Simulation summary

According to rev-vdW-DF2, wurtzite CdSe in P6₃mc (uniaxial [0001] strain of -1%) has a cell volume per atom of 30 A^3/atom. Experimentally, unstrained CdSe (P63mc) has a volume of 28.05 Å³/atom (diffraction). At the BLYP level, Sr2BN2I in R-3m shows a cell volume per atom of 25 A^3/atom. In experiments on Sr2BN2I (P21/m), the volume is 23.97 Å³/atom (diffraction). According to r2SCAN meta-GGA, SrSc2NbO6 in R32 has a cell volume per atom of 13 A^3/atom. According to PBEsol+D3(BJ), rhombohedral SnO₂ in R32 has a cell volume per atom of 25 A^3/atom. When SnO2 (P42/mnm) is measured, the volume is 11.97 Å³/atom (diffraction).